Computed values

According to r²SCAN, TiRuIrAl [P4mm] (+1% uniaxial strain along [110]) has a strain energy of 1.318 meV per atom and a longitudinal stress in uniaxial tension (+) or compression (−) of 3.317 GPa.

At the PBE level, PdMg [P4/mmm] shows a bulk modulus B_0 of 92 GPa.

According to PBE0@PBE, W3MoSSe7 [P3m1] has a theoretical E_g^dir of 2.395 eV.

At the HSE06 level, Ag2Se [Pn-3m] shows a theoretical energy gap of 2.67 eV. When Ag2Se (P212121) is measured, the band gap is 0.2 eV (polycrystal).